Computed values

When Na4P2Ra (space group R-3m, rhombohedral) (-1% uniaxial deformation along [1-100]) is calculated with HSE06, the wavenumber of the lowest-lying optical phonon at the Brillouin zone centre (negative if imaginary) is 56.14 cm^-1.
When C40 CrSi2 (space group P6222) (-1.2% uniaxial strain along [0001]) is calculated with LDA, the calculated electronic band gap is 0.29 eV. Experiment gives unstrained CrSi2 (hexagonal C40, P6222) a band gap of 0.4 eV (quoted from earlier experiments).
When ordered GeS0.5Se0.25Te0.25 (space group C2/m, monoclinic) (at the lattice parameters of Sn4S2SeTe) is calculated with HSE06, the calculated lowest direct bandgap is 0.638 eV.
When Al2N4SiZn (space group I-42m, tetragonal) (at the lattice parameters of ZnAl2GeN4) is calculated with HSE06+BSE, the BSE refractive index at 589 nm is 2.324.
We ran LDA on AlNaS2 (space group P-4m2, tetragonal) and found that its effective mass of electrons is 0.27 mₑ.
We ran MACE-MPA-0 (machine-learned potential) on As4CdWZn2 (space group I-42m, tetragonal) (remark: without LO-TO splitting) and found that its highest Γ-point phonon frequency is 243 cm^-1.
We ran LDA on ordered Mg0.25Cd0.5Zn0.25Se (space group P3m1, trigonal) and found that its hole eff. mass (directional harmonic avg.) is 0.238 mₑ.
When ordered Mg0.25Zn0.25Cd0.5S0.75Se0.25 (space group Cm, monoclinic) is calculated with LDA (remark: doubtful: it includes the strain energy of another functional's geometry), the excess enthalpy over a mechanical mixture of Cm MgCd3S3Se and Cm MgZn3S3Se is 0.388 meV atom⁻¹.
We ran PBEsol on CoF6Lu (space group R-3, rhombohedral) and found that its wavenumber of the lowest-lying optical phonon at the Brillouin zone centre (negative if imaginary) is 63.82 cm^-1.
When CaO8Zn7 (space group P3m1, trigonal) is calculated with r2SCAN, the E_form is -1.79 eV/atom.
When ordered Hg0.8Cd0.2S (space group R3m, rhombohedral) is calculated with HISS, the calculated lowest direct bandgap is 1.019 eV.
When orthorhombic AgCNS (-3% biaxial (001) strain at constant perpendicular cell length) is calculated with r2SCAN (remark: without LO-TO splitting), the highest Γ-point phonon frequency is 2182 cm^-1. In experiments on unstrained AgCNS (C2/c), the highest zone-centre phonon is 2150 cm⁻¹ (powder, Raman).